First-principles data

1. La₄Ti₃O₁₂ (space group R-3, rhombohedral): PET-OMat-S (machine-learned potential) volume 12.6 Å³/atom; vs lab value: volume = 12.33 Å³/atom (diffraction)
2. Sr₂CaSe₃ (space group P-3m1, trigonal): MACE-MPA-0 (machine-learned potential) (remark: without LO-TO splitting) top optical phonon 225 cm-1
3. hexagonal OsB: WC density of states within about 0.2 eV of the Fermi level 0.275 states/eV per atom, mean Fermi velocity 7.252 10⁵ m/s
4. Mg₂Cd₂SSe₃ (space group P3m1, trigonal): WC hole mass (harmonic mean over directions) 0.380 m_e